HSE06 predicts that SrCrMoS₄ (Pm) has a calculated band-gap energy of 1.61 eV.
r²SCAN gives Ba(N₃)Br (P2₁/m) a calculated band-gap energy of 4.44 eV.
r²SCAN gives Tc₂Os₆IrC (P3m1) a calculated band-gap energy of 0.00 eV.
HSE06 gives Na3SbS3 (P213) a calculated band-gap energy of 3.22 eV.
r²SCAN predicts that Zr₆BiSb (Pm3̄) has a calculated band-gap energy of 0.00 eV.
HSE06 gives CaF₂ (Pnma) a calculated band-gap energy of 9.83 eV. Measurements on CaF2 (Fm-3m) find a band gap of 11.8 eV.
r²SCAN gives CsRb(N3)Br (P4/nmm) a calculated band-gap energy of 4.73 eV.
r²SCAN+rVV10 gives Sr2Sb2O2S3 (C2/m) a calculated band-gap energy of 1.29 eV. Measurements on Sr2Sb2O2S3 (P21/c) find a band gap of 2.44 eV (powder, diffuse reflectance).
PBEsol gives YCBr (C2/m) a calculated band-gap energy of 0.00 eV. In the lab, it shows a band gap of 0 eV (a metal, no gap).
HSE06 gives CaGeO₃ (R3̄) a calculated band-gap energy of 5.82 eV.
HSE06 gives Ba2LaSbO6 (R-3) a calculated band-gap energy of 5.86 eV.
HSE06 gives BaCeAs₂ (P6₃/mmc) a calculated band-gap energy of 1.12 eV.
HSE06 gives Hg2PdF4 (Immm) a calculated band-gap energy of 2.92 eV.
HSE06 gives PbHfO₃ (P4/mbm) a calculated band-gap energy of 3.19 eV. Measurements on PbHfO3 (perovskite, Pbam) find a band gap of 3.4 eV (optical measurement).
HSE06 predicts that Ra₂SnO₄ (I4/mmm) has a calculated band-gap energy of 3.82 eV.
r²SCAN gives CsGaSiO₄ (Pna2₁) a calculated band-gap energy of 4.80 eV.